Calculated properties

Calculations on NaLiZnTe2 (P3m1, #156) (-1.5% (0001) biaxial strain) with HSE yield a computed smallest direct gap of 1.857 eV, a hole mass (harmonic mean over directions) of 0.445 m_e, an energy relative to the unstrained cell of 3.048 meV/atom and a mean in-plane stress, positive in tension of -1.113 GPa. Calculations on BaPdF5 (Immm, #71) (-0.5% (001) biaxial strain) with PBEsol+DMFT yield a largest lasting moment of a d shell in the paramagnet of 0.874 μB and a largest instantaneous moment of a d shell of 1.157 μB. With GW (G0W0@PBEsol), we obtain for wurtzite cuprous hydride a computed smallest direct gap of 1.754 eV. Calculations on Nb6AlGa (Pm-3, #200) with r²SCAN yield a lattice constant a of 5.168 Å, a density of 7.869 g/cm³ and a mean distance to the nearest neighbour of 2.631 Å. Calculations on antimony oxysulfide (C2/m, #12) with MACE-MPA-0+D3(BJ) (machine-learned potential) yield a volume of 21 Å³ per atom. Experiment gives Sb2OS2 (P-1) a volume of 21.36 Å³/atom (diffraction). Calculations on LiBaBi (P6_3/mmc, #194) with SCAN0 yield a computed smallest direct gap of 1.952 eV. With SCAN0, we obtain for Fr4AgBr3 (Cmmm, #65) a computed band gap of 3.2 eV. Calculations on CdSnBr6 (R-3, #148) with r²SCAN yield a volume of 30 Å³ per atom. Calculations on ScCuOSe (R-3m) with SevenNet-0 (machine-learned potential) yield a volume of 15 Å³ per atom. Calculations on Pd2Sn (P6_3/mmc, #194) with HSE yield a density of states within about 0.2 eV of the Fermi level of 0.324 states/eV per atom. With r²SCAN, we obtain for Ba2WO5 (Pnma, #62) (under +0.75% shear between [001] and [100]) a computed band gap of 3.2 eV. Measurements on unstrained Ba2WO5 (Pnma) find a band gap of 3.9 eV (powder, UV-vis diffuse reflectance). Calculations on Hf4N2O5 (I4cm) with r²SCAN+D3(BJ)-ATM yield a hole mass (harmonic mean over directions) of 1.754 m_e.